{"formula": "Cs2Ta2TeSSe4", "sg": "P1", "case": "on the lattice of Cs2V2TeSSe4", "xc": "HSE06 hybrid DFT", "remark": "doubtful", "theoretical smallest direct gap [eV]": 0.756}
{"formula": "In2S3", "sg": "Fddd", "xc": "HISS", "theoretical band gap [eV]": 2.22, "observed": "In2S3 (I41/amd): band gap = 2.12 eV (powder, optical characterisation)"}
{"formula": "PtZn2Al", "sg": "P6_3/mmc", "xc": "HSE06 hybrid DFT", "density of states within about 0.2 eV of the Fermi level [states/eV per atom]": 0.188}
{"formula": "Zr3Cu4Ge2", "sg": "P-62m", "xc": "HSE06 hybrid DFT", "density of states within about 0.2 eV of the Fermi level [states/eV per atom]": 0.291}
{"formula": "LaTeO3F", "sg": "P-1", "case": "-0.5% uniaxial strain along [100]", "xc": "HSE06 hybrid DFT", "theoretical smallest direct gap [eV]": 5.195}
{"formula": "α-La2W2O9", "xc": "DFT (PBEsol)", "energy of formation [eV/atom]": -2.85, "observed": "formation enthalpy = -3707 kJ/mol"}
{"formula": "K2TeS3", "sg": "Cc", "xc": "HISS", "theoretical band gap [eV]": 3.51}
{"formula": "CdSe", "sg": "R3m", "xc": "r2SCAN meta-GGA", "lattice constant a [Å]": 4.339, "lattice constant c [Å]": 31.86, "density [g/cm³]": 5.506, "mean distance to the nearest neighbour [Å]": 2.656, "observed": "CdSe (wurtzite, P63mc): density = 5.6738 g/cm³ (298 K, X-ray density)"}
{"formula": "InAlSb2", "sg": "R3m", "case": "+1.6% axial strain along [11-20] at fixed cross-section", "xc": "PET-OMAD-S (machine-learned potential)", "lowest optical phonon at the zone centre (negative if imaginary) [cm⁻¹]": 30.71}
{"formula": "Ca2CdIBr5", "sg": "Cm", "xc": "HSE06+D3(BJ)", "hole mass (harmonic mean over directions) [m_e]": 0.703, "shear modulus (Hill average) [GPa]": 9.65, "Young's modulus (Hill average) [GPa]": 24.75, "highest zone-centre vibration of the computed cell [cm⁻¹]": 241.4, "energy of mixing from Ca2CdI6 and Ca2CdBr6 in the C2/m structure [meV/atom]": -6.067, "Poisson's ratio (Hill average)": 0.282}
{"formula": "NiCu2", "sg": "C2/m", "xc": "r2SCAN meta-GGA", "density of states within about 0.2 eV of the Fermi level [states/eV per atom]": 0.690}
{"formula": "ScTiAl6", "sg": "P4/mmm", "xc": "DFT (PBEsol)", "volume [Å³/atom]": 16.1}
{"formula": "Rb2CdF4", "sg": "I4/mmm", "xc": "WC", "theoretical band gap [eV]": 3.82}
{"formula": "YLuH4S4Cl2", "sg": "Pm", "xc": "DFT (PBEsol)", "remark": "doubtful", "hole mass (harmonic mean over directions) [m_e]": 0.825}
{"formula": "SnSiGe2", "sg": "Pmc2_1", "xc": "HISS", "theoretical band gap [eV]": 0.66}
{"formula": "TaW3Ag2", "sg": "Cmmm", "xc": "DFT-LDA", "remark": "doubtful: it includes the strain energy of another functional's geometry", "energy of formation [eV/atom]": 0.32}